LiMgN3O6 (R3m)
functional: TASK
average electron effective mass: 2.89 m₀

B8 barium oxide
functional: WC
remark: without LO-TO splitting
highest Γ-point phonon frequency: 429 cm^-1
observed: BaO (Fm-3m): highest zone-centre phonon 146 cm⁻¹ (infrared TO mode)

Be4Se3O (P-43m)
functional: DFT-PBEsol
longitudinal acoustic velocity (polycrystalline average): 6.560 km s⁻¹
aggregate shear-wave velocity V_S: 3.912 km s⁻¹
Debye temperature Θ_D from the average sound velocity: 536.5 K

Pd3PtIn4 (Pm)
functional: PET-MAD-S 1.6 (machine-learned potential)
average volume per atom: 18.3 Å^3/atom

ordered Hf0.5Ti0.5Ge2 (Amm2)
functional: DFT-r2SCAN
maximum first-shell bond length around titanium: 3.014 Å

HfPtSSe3 (P3m1), (0001) biaxial strain, ε = +4.5%
functional: optB88-vdW
average volume per atom: 24.3 Å^3/atom

Zr4STe7 (P3m1)
functional: PET-MAD-S 1.6 (machine-learned potential)
remark: doubtful: it includes the strain energy of another functional's geometry
formation energy from the elements: -1.02 eV atom⁻¹

LaPtAs (I41md), +3% biaxial strain in the (110) plane, other dimensions held
functional: DFT-r2SCAN
lowest ω_opt(Γ) (< 0 if imaginary): 34.33 cm^-1

LaYSb2B2N2 (P4mm)
functional: revTPSS
average volume per atom: 18.2 Å^3/atom

yttrium niobate (YNbO4) (Cmc2_1)
functional: DFT-PBEsol
lowest ω_opt(Γ) (< 0 if imaginary): 75.80 cm^-1
one-third of the trace of the high-frequency dielectric tensor: 5.190
static refractive index n(0) averaged over directions: 2.278

W3VGeSi7 (P4mm)
functional: rVV10
average volume per atom: 13.9 Å^3/atom

Sn5Ge4Pb3 (P3m1)
functional: DFT-r2SCAN
average volume per atom: 32.5 Å^3/atom